Within GGA-PBEsol, calcium telluride in P6_3/mmc is found to have a calculated lowest direct band-gap energy E_dir of 1.792 eV.
Experimentally, TiAu (Pm-3m) has a volume of 17.23 Å³/atom (diffraction). Within GGA-PBEsol, B19 TiAu martensite is found to have a cell volume per atom of 16 Å^3/atom.
Within r²SCAN, NbZn2 in P6/mmm is found to have an electron-phonon resistivity at 300 K of 34 μΩ cm.
Ge5Si in I-4m2 (+1.6% (001) biaxial strain) was studied in GFN1-xTB (tight binding), where its cell volume per atom equals 24 Å^3/atom.
Within SevenNet-0 (machine-learned potential), Al3SbS4Se2 in Cm is found to have a lowest zone-centre optic mode frequency (negative when imaginary) of 45.98 cm⁻¹.
rubidium cadmium thallium chloride (RbCdTlCl6) in P312 was studied in GGA-PBEsol, where its C33 equals 13.82 GPa, its C44 equals 6.17 GPa, its polycrystalline Poisson's ratio ν (Hill average) equals 0.334, its polycrystalline longitudinal elastic wave velocity v_l equals 2.526 km s⁻¹, its polycrystalline transverse sound velocity equals 1.261 km s⁻¹ and its θ_D^el equals 133.0 K.
In the lab, Lu2Si2O7 (C2/m) shows a volume of 12.51 Å³/atom (293 K, diffraction). Within vdW-DF2, Lu2Si2O7 in Fd-3m is found to have a cell volume per atom of 11 Å^3/atom.
Y2LaInO in P4/mmm (on the lattice of Y2ScInO) was studied in HSE, where its calculated band gap E_g equals 0.0 eV.